{"compound": "Al5P2As3", "space_group": "I-4m2, No. 119", "system": "Ge_Al defect (next to 4 As), 1 in 15", "method": "AM05", "theoretical widest gap near the Fermi level [eV]": 1.276, "theoretical gap between filled and empty levels [eV]": 0.000}
{"compound": "Ga5PAs2Sb2", "space_group": "Cm", "system": "neutral As-on-Ga antisite (site 3 of 5), 30-atom cell, from the pure elements", "method": "MACE-MPA-0+D3(BJ) (machine-learned potential)", "formation energy [eV]": 1.21}
{"compound": "antifluorite K2PtCl6(110) surface", "space_group": "Fm-3m, No. 225", "system": "13.7 Å film", "method": "PBE0@PBE", "theoretical band gap [eV]": 3.94}
{"compound": "thorium telluride ThTe3", "space_group": "P21/m, No. 11", "method": "r²SCAN+D3(BJ)", "lattice constant a [Å]": 6.238, "lattice constant b [Å]": 4.415, "lattice constant c [Å]": 10.50, "density [g/cm³]": 7.125, "mean distance to the nearest neighbour [Å]": 2.973, "β of the conventional cell [°]": 97.75, "lab value": "a = 6.173, b = 4.362, c = 10.416 Å (single crystal, 100 K, single-crystal X-ray diffraction, on the paper's own axes), density 7.44 g/cm³ (ZrSe3 type, monoclinic, X-ray density, X-ray diffraction)"}
{"compound": "CdI2-type FeCl2", "system": "two-dimensional (2D) nanosheet, 2 layers", "method": "PW91", "magnetic moment [μB per atom]": 1.33}
{"compound": "tantalum molybdenum nitride TaMo3N4", "space_group": "P-3m1, No. 164", "system": "(10-10) slab, 4.9 Å film", "method": "PBEsol", "surface energy [J/m²]": 1.52}
{"compound": "Li3Cl2Br", "space_group": "I4/mmm, No. 139", "method": "r²SCAN+D3(BJ)", "shear modulus (Hill average) [GPa]": 24.37, "Young's modulus (Hill average) [GPa]": 59.31, "elastic constant C11 [GPa]": 68.30, "elastic constant C12 [GPa]": 16.73, "elastic constant C13 [GPa]": 19.65, "elastic constant C33 [GPa]": 65.50}
{"compound": "zinc-blende HgSe(110) surface", "space_group": "F-43m, No. 216", "system": "11.1 Å film", "method": "RPBE", "remark": "doubtful: it includes the strain energy of another functional's geometry", "surface energy [J/m²]": 0.11}